Crystal, Space group, System, Functional, Remark, Result, measured
Al2FeLa3O9, P4/mmm, external pressure of 4 GPa, DFT-PBEsol, -, calculated band gap 0.00 eV, -
nickel(II) oxide, P4/nmm, fixed GeO cell, optB88-vdW, -, density of states within about 0.4 eV of the Fermi level 1.202 states/eV per atom, -
β-Ge3N4, P63/m, -1.6% uniaxial strain along [0001], DFT-r2SCAN, -, "energy relative to the unstrained cell 4.021 meV/atom; uniaxial stress, positive in tension -6.609 GPa", -
PbIn, Pm-3m, fixed LiPb cell, PET-OMat-S (machine-learned potential), -, bulk modulus 121 GPa, -
AlIn4As2Sb3, R3m, -, DFT-r2SCAN, -, volume 31.3 Å³/atom, -
α-quartz SiO2, P3121, -2% uniaxial strain along [0001], DFT-PBEsol, -, "energy relative to the unstrained cell 1.737 meV/atom; uniaxial stress, positive in tension -1.851 GPa", -
Sn2Nb3Ta3, R32, -, MACE-MPA-0 (machine-learned potential), -, formation energy -0.13 eV/atom, -
Pt3Se4Te2, -, nanosheet, DFT-PBE, doubtful, work function 4.71 eV, -
Ga4N3Cl3, -, "nanosheet, ε = +2% along the shortest lattice translation, zero transverse strain", DFT (LDA), -, calculated smallest direct gap 2.379 eV, -
TiZrPbSrO6, Pmm2, uniaxially strained by +3% along [001], GW (G0W0 from PBE), -, calculated smallest direct gap 4.377 eV, -
ZrSeTe, -, sheet, DFT-r2SCAN, -, density of states within about 0.2 eV of the Fermi level 0.201 states/eV per atom, -
manganese bromide, C2/m, external pressure of 3 GPa, DFT-r2SCAN, -, magnetic moment 0.00 μB/atom, -
ZrAl2BaO6, R32, -, MACE-MPA-0 (machine-learned potential), without LO-TO splitting, highest zone-center phonon 730 cm-1, -
rutile (titania), -, uniaxially strained by -2.4% along [001], GFN1-xTB (tight binding), -, "hole mass (harmonic mean over directions) 0.904 m_e; energy relative to the unstrained cell 4.633 meV/atom; uniaxial stress, positive in tension -6.829 GPa", "unstrained TiO2 (anatase, I41/amd): hole mass = 0.8 m_e (298 K)"
Mo2W, Fmmm, -, DFT-r2SCAN, -, density of states within about 0.2 eV of the Fermi level 0.483 states/eV per atom; mean Fermi velocity 8.234 10⁵ m/s, -
Al4P2AsSb, Pmm2, -3% biaxial strain in the (010) plane, DFT (LDA), -, lowest optical phonon at the zone centre (negative if imaginary) 67.68 cm⁻¹, -
PtPdAu2, P2/m, -, rSCAN, doubtful, density of states within about 0.4 eV of the Fermi level 0.572 states/eV per atom, -
Ga5AlAs6, Cm, +1% biaxial strain in the (001) plane, vdW-DF-cx, -, calculated smallest direct gap 0.424 eV, -
Hf2SnSiO8, Imm2, -, DFT-PBEsol, -, hole mass (harmonic mean over directions) 1.857 m_e, -
Pd, Fm-3m, -, DFT-PBE, -, volume 15.3 Å³/atom, volume = 14.71 Å³/atom (diffraction)
Co2RhTa, P4/mmm, "(100) biaxial strain, ε = +1.5%", DFT-PBEsol, without LO-TO splitting, highest zone-center phonon 248 cm-1, -
vacancy-ordered double perovskite cesium chloroplatinate, -, -, MACE-MPA-0 (machine-learned potential), -, volume 34.0 Å³/atom, volume = 29.35 Å³/atom (diffraction)
Pb4NF4Cl, Cm, -, DFT (LDA), doubtful: it includes the strain energy of another functional's geometry, formation energy -1.46 eV/atom, -
HgCdSe2, R3m, "(0001) biaxial strain, ε = -2%", DFT-r2SCAN, -, volume 28.7 Å³/atom, -
NbTiZrN3, Imm2, "(001) biaxial strain, ε = +0.8%", DFT-PBE, -, lattice constant a 3.146 Å; lattice constant b 4.468 Å; lattice constant c 9.373 Å; density 6.907 g/cm³; mean distance to the nearest neighbour 2.184 Å; shortest distance from N to its first shell of neighbours 2.138 Å, -
GaIn3Se4, -, "nanosheet, uniaxially strained in-plane by +4.8%, normal to a shortest lattice vector, remaining dimensions unchanged", HSE06@PBE, -, calculated band gap 1.63 eV, -
Li2AsPS6, Cm, -, GW (G0W0 from PBE), -, calculated band gap 2.88 eV, -
MnTiCa2O6, Fm-3m, -, DFT-PBE, not the ground state, largest spin moment on one atom 2.640 μB, -
BYNO, Fm-3m, "(001) biaxial strain, ε = +1.5%", DFT-PBE, -, calculated smallest direct gap 2.901 eV, "unstrained Ba2YNbO6 (Fm-3m): band gap = 3.8 eV (powder, diffuse reflectance)"
γ-TaNO, -, "(001) biaxial strain, ε = +1%", DFT-PBEsol, -, volume 13.5 Å³/atom, unstrained TaNO (C2/m): volume = 13.51 Å³/atom (diffraction)
Ni3CdCs4F12, R-3m, "(0001) biaxial strain, ε = +2.4%", DFT-PBEsol, -, magnetic moment 0.30 μB/atom, -
In2Co3Te2, R-3m, ferromagnetic, DFT-PBE, -, density of states within about 0.4 eV of the Fermi level 0.906 states/eV per atom; spin polarisation near the Fermi level -40.98 %; largest spin moment on one atom 0.803 μB, -